Calculated properties

compound & space group & case & theory & remark & result & lab value \\
\hline
MnFeCo$_{3}$Pt$_{3}$ & P4mm & fixed MnFeCo$_{3}$Ni$_{3}$ cell & WC & - & magnetic moment per atom 1.16 μB per atom & - \\
Fe$_{7}$Ni & Cmmm & - & MACE-MPA-0 (machine-learned potential) & - & lowest optical-branch frequency at the BZ center (negative for an imaginary mode) 137.4 cm⁻¹ & - \\
ordered Si$_{0.5}$Ge$_{0.5}$ & Cc & - & LDA & - & volume 20.6 Å3/atom & - \\
ordered Ba$_{0.5}$Ca$_{0.5}$ZrO$_{3}$ & Cmmm & - & r2SCAN & - & m$_{e}$* 0.54 m_e & - \\
Mg$_{4}$Zn$_{3}$O$_{7}$ & Cm & -1.5% [001] uniaxial strain & LDA & - & calculated minimum vertical band gap 2.776 eV & - \\
HfVO4 & I-4m2 & on the lattice of TiVO4 & PBEsol & - & mean distance to the closest neighbouring atom 1.886 Å; average nearest-neighbor distance at the 6-coordinate Hf site 1.996 Å & - \\
B1 ScS & - & - & LDA & - & average DOS within approximately ±0.2 eV of the Fermi level 0.494 states/eV per atom; average Fermi velocity 7.651 10⁵ m/s; isotropic shear modulus μ (Hill approximation) 62.79 GPa; VRH Young's modulus 160.2 GPa; C$_{11}$ 292.8 GPa; C$_{12}$ 31.89 GPa & - \\
rock-salt InN & Fm-3m & - & PBE & without LO-TO splitting & highest phonon wavenumber at q = 0 (without LO–TO splitting) 248 cm⁻¹ & InN (F-43m): highest zone-centre phonon 457 cm⁻¹ (film, Raman scattering) \\